{"formula": "BaSr3O4", "sg": "Pm-3m", "xc": "RS-DDH", "computed width of the largest electronic gap close to EF [eV]": 4.863, "computed energy separation between the highest filled and lowest empty states [eV]": 4.863}
{"formula": "Ge₂SSe₃", "sg": "Cm", "case": "iodine substituting for selenium (I_Se) (site 1 of 3), sublattice concentration 1/18", "xc": "HSE06+D3(BJ)", "computed width of the largest electronic gap close to EF [eV]": 1.534, "computed energy separation between the highest filled and lowest empty states [eV]": 0.000}
{"formula": "In₅Al₃As₈", "sg": "P222", "case": "neutral vacancy on the aluminum sublattice (V_Al) (site 2 of 2), 32-atom supercell", "xc": "HSE06 hybrid DFT", "computed width of the largest electronic gap close to EF [eV]": 0.963, "computed energy separation between the highest filled and lowest empty states [eV]": 0.000}
{"formula": "Cs₂AcLaS₄", "sg": "P2/m", "case": "neutral vacancy on the cesium sublattice (V_Cs) (site 1 of 2), 32-atom supercell", "xc": "RS-DDH", "computed width of the largest electronic gap close to EF [eV]": 3.162, "total magnetic moment per cell [μ_B]": 1, "largest atomic spin magnetic moment [μ_B]": 0.132}
{"formula": "Rb₂AgBr₃", "sg": "Pnma", "case": "neutral vacancy on the silver sublattice (V_Ag), 48-atom supercell", "xc": "HSE06 hybrid DFT", "remark": "doubtful: the run may have ended in a false, metastable or unconverged electronic or spin state", "computed width of the largest electronic gap close to EF [eV]": 3.975, "computed energy separation between the highest filled and lowest empty states [eV]": 0.000, "total magnetic moment per cell [μ_B]": 0.275, "largest atomic spin magnetic moment [μ_B]": 0.102}
{"formula": "Mg₃S₂Se", "sg": "Immm", "case": "tellurium substituting for sulfur (Te_S), sublattice concentration 1/18", "xc": "HSE06 hybrid DFT", "computed width of the largest electronic gap close to EF [eV]": 2.949, "computed energy separation between the highest filled and lowest empty states [eV]": 2.949}
{"formula": "SiGe", "sg": "P4̄m2", "case": "arsenic substituting for germanium (As_Ge) (next to 4 Si), sublattice concentration 1/32", "xc": "HSE06 hybrid DFT", "computed width of the largest electronic gap close to EF [eV]": 0.801, "computed energy separation between the highest filled and lowest empty states [eV]": 0.000, "experiment": "Si0.5Ge0.5 (alloy, amorphous): optical gap 1.43 eV (film, hydrogenated a-Si,Ge:H, about 50 at.% Ge, magnetron sputtered, Tauc plot)"}
{"formula": "RbC₂N₂I₃", "sg": "Pmmn", "case": "selenium substituting for iodine (Se_I) (1-fold site), sublattice concentration 1/12", "xc": "HSE06 hybrid DFT", "computed width of the largest electronic gap close to EF [eV]": 2.629, "computed energy separation between the highest filled and lowest empty states [eV]": 1.307, "total magnetic moment per cell [μ_B]": 1, "largest atomic spin magnetic moment [μ_B]": 0.379}
{"formula": "double perovskite Sr₂CoNbO₆", "sg": "Fm3̄m", "case": "sulfur substituting for oxygen (S_O), sublattice concentration 1/24", "xc": "DD-RSH-CAM", "computed width of the largest electronic gap close to EF [eV]": 4.227, "computed energy separation between the highest filled and lowest empty states [eV]": 4.227}
{"formula": "K₄BaU₃O₁₂", "sg": "Im3̄m", "case": "vanadium substituting for uranium, sublattice concentration 1/6", "xc": "PBEsol+U+D3(BJ)", "computed width of the largest electronic gap close to EF [eV]": 1.950, "computed energy separation between the highest filled and lowest empty states [eV]": 0.000}
{"formula": "gallium fluoride", "sg": "Cmcm", "xc": "HSE06 hybrid DFT", "computed width of the largest electronic gap close to EF [eV]": 7.519, "computed energy separation between the highest filled and lowest empty states [eV]": 7.519, "experiment": "GaF3 (R-3c): band gap 9.8 eV"}
{"formula": "Rb₂MgCdF₆", "sg": "Fm3̄m", "case": "mercury substituting for cadmium (Hg_Cd), sublattice concentration 1/4", "xc": "HSE06 hybrid DFT", "computed width of the largest electronic gap close to EF [eV]": 5.951, "computed energy separation between the highest filled and lowest empty states [eV]": 5.951}
{"formula": "CdHgSTe", "sg": "R3m", "case": "neutral vacancy on the tellurium sublattice (V_Te) (next to 3 Cd and 1 Hg), 32-atom supercell", "xc": "r2SCAN0", "computed width of the largest electronic gap close to EF [eV]": 1.214, "computed energy separation between the highest filled and lowest empty states [eV]": 1.214}
{"formula": "Ba2InTaO6", "sg": "Fm-3m", "xc": "GW (G0W0@r2SCAN)", "computed width of the largest electronic gap close to EF [eV]": 6.066, "computed energy separation between the highest filled and lowest empty states [eV]": 6.066}
{"formula": "silver aluminum sulfide", "sg": "P3m1", "case": "cobalt substituting for silver (Co_Ag), dopant: Co, 11.1%", "xc": "DD-RSH-CAM", "computed width of the largest electronic gap close to EF [eV]": 2.234, "computed energy separation between the highest filled and lowest empty states [eV]": 2.234, "total magnetic moment per cell [μ_B]": 2, "largest atomic spin magnetic moment [μ_B]": 1.989, "experiment": "undoped AgAlS2 (I-42d): band gap 3.13 eV (single crystal, room-temperature gap)"}
{"formula": "K2NaMnCl6", "sg": "I4/m", "case": "Ba substituting for K, 1 in 6", "xc": "HSE06 hybrid DFT", "computed width of the largest electronic gap close to EF [eV]": 2.099, "computed energy separation between the highest filled and lowest empty states [eV]": 0.000, "total magnetic moment per cell [μ_B]": 13, "largest atomic spin magnetic moment [μ_B]": 4.284}